## Al2Hf3Ca3C2 (P-4m2)
PBE results
volume per atom: 21 Å³/atom

## ordered Zr0.75Ti0.25Si (Pm), -3% [010] uniaxial strain
TPSS results
near-Fermi-level density of states (DOS, window half-width ≈ 0.2 eV): 0.304 states/eV per atom

## B1 aluminum nitride
HSE06 results
calculated band gap E_g: 6.0 eV
lab value: AlN (phase not stated): band gap = 6.2 eV (extrapolated to 0 K, Varshni fit)

## Mg3Hg3Se5S (Cm), +1% biaxial strain in the (001) plane
HSE06@PBE results
calculated E_g^dir: 1.080 eV

## NiBN2 (P-6m2)
rev-vdW-DF2 results
formation energy per atom: 0.2 eV per atom

## HfZrGe2 (Cmmm), at 5 GPa
PBEsol results
near-Fermi-level density of states (DOS, window half-width ≈ 0.2 eV): 0.407 states/eV per atom
⟨v_F⟩: 4.581 10⁵ m/s

## cubic PbHfO3 (Pm-3m)
PET-OMAD-S (machine-learned potential) results
volume per atom: 14 Å³/atom
lab value: PbHfO3 (Pbam): volume = 14.12 Å³/atom (diffraction)

## Zr3Ge3N8 (Imm2), -1% [001] uniaxial strain
PBE results
volume per atom: 12 Å³/atom

## TaLaMg2O6 (R-3)
PBE results
remark: doubtful
effective mass of electrons: 1.57 m₀

## Pt8Bi2Te (P4/mmm), at 1.5 GPa
PBEsol results
lattice parameter a: 3.960 Å
c lattice constant: 12.57 Å
mass density: 17.74 g/cm3
mean nearest-neighbor separation: 2.772 Å
shortest Te–neighbor distance in the first coordination shell: 2.729 Å
distance from Te to its farthest first-shell neighbor: 2.729 Å

## CsCl-type CuY
BLYP results
near-Fermi-level density of states (DOS, window half-width ≈ 0.2 eV): 0.608 states/eV per atom
⟨v_F⟩: 5.709 10⁵ m/s

## SnTiSi2O8 (P-4m2), cell parameters taken from SnSi2GeO8
HSE03 results
calculated band gap E_g: 5.4 eV

## TiSiC2 (Cm), under an applied pressure of 1.5 GPa
PBE results
volume per atom: 12 Å³/atom

## Sn3N4 (tin(IV) nitride) (P31c), +2.4% [1-100] uniaxial strain
PBE0 results
calculated E_g^dir: 2.119 eV
lab value: unstrained Sn3N4 (Fd-3m): band gap = 1.6 eV (powder, soft X-ray absorption and emission spectroscopy)

## ordered WSe1.5Te0.5, free-standing 2D crystal, in-plane uniaxial ε = -1.5%, ⊥ shortest lattice translation
PET-OMat-S (machine-learned potential) results
strain-induced change in total energy: 2.343 meV atom⁻¹
uniaxial stress (tension positive): -1.516 N/m

## AlH3 (alane) (R-3c)
r2SCAN results
calculated E_g^dir: 3.186 eV
lab value: optical gap = 3.72 eV (powder, UV-vis diffuse reflectance absorption edge)

## MoTiS4 (P-6m2)
PBE+D3(BJ) results
lattice parameter a: 3.219 Å
c lattice constant: 11.86 Å
mass density: 4.246 g/cm3
mean nearest-neighbor separation: 2.410 Å
shortest Ti–neighbor distance in the first coordination shell: 2.406 Å
distance from Ti to its farthest first-shell neighbor: 2.406 Å

## V3HfO8 (Immm)
BLYP results
remark: doubtful: it includes the strain energy of another functional's geometry
formation energy per atom: -2.7 eV per atom

## Nb2CN (C2/m), +4.5% [100] uniaxial strain
r2SCAN results
calculated band gap E_g: 0.0 eV

## Al3Ga3P5As (Pmm2), +1% [100] uniaxial strain
GFN1-xTB (tight binding) results
volume per atom: 22 Å³/atom

## Al2Nb (I4/mmm)
PBEsol results
lattice parameter a: 3.091 Å
c lattice constant: 10.12 Å
mass density: 5.041 g/cm3
mean nearest-neighbor separation: 2.734 Å
shortest Nb–neighbor distance in the first coordination shell: 2.790 Å
distance from Nb to its farthest first-shell neighbor: 3.329 Å

## SbAlNP (R3m)
r2SCAN results
remark: doubtful: the gap is so narrow that the bands may be inverted
effective mass of electrons: 0.32 m₀

## Si2GeO6 (C222), -1% (010) biaxial strain
r2SCAN results
strain-induced change in total energy: 1.797 meV atom⁻¹
direction-averaged in-plane stress σ_ip (positive for tension): -1.887 GPa

## ordered GaSb0.5As0.5 (P-4m2)
PBE results
mass density: 5.199 g/cm3
mean nearest-neighbor separation: 2.579 Å
lattice parameter a: 4.239 Å
c lattice constant: 11.95 Å
average nearest-neighbor distance at the 4-coordinate Sb site: 2.655 Å

## NiTiGe2 (Pmn21), -2.25% (001) biaxial strain
r2SCAN results
near-Fermi-level density of states (DOS, window half-width ≈ 0.2 eV): 0.422 states/eV per atom
strain-induced change in total energy: 11.80 meV atom⁻¹
direction-averaged in-plane stress σ_ip (positive for tension): -5.563 GPa

## VTa3O10 (Pm)
PBEsol results
remark: doubtful
effective mass of electrons: 2.37 m₀

## ordered Sn0.5Ge0.5Se2, free-standing 2D crystal
SCAN results
CBM depth below vacuum: 5.5 eV

## TiAl2CaO6 (P4/mmm)
rigid-ion Morse (force field) results
compression modulus: 196 GPa

## Na2NiO2 (Immm)
LDA results
calculated band gap E_g: 0.5 eV

## CoFe5Mn (Cm)
PBEsol results
near-Fermi-level density of states (DOS, window half-width ≈ 0.2 eV): 0.961 states/eV per atom
spin polarisation of the electronic states near the Fermi level: 40.97 %
maximum local spin moment: 2.395 Bohr magnetons

## η-AuSn4 (Ccce)
LDA results
near-Fermi-level density of states (DOS, window half-width ≈ 0.2 eV): 0.439 states/eV per atom

## InScS3, sheet, on the lattice of BiScS3
PBEsol results
CBM depth below vacuum: 5.9 eV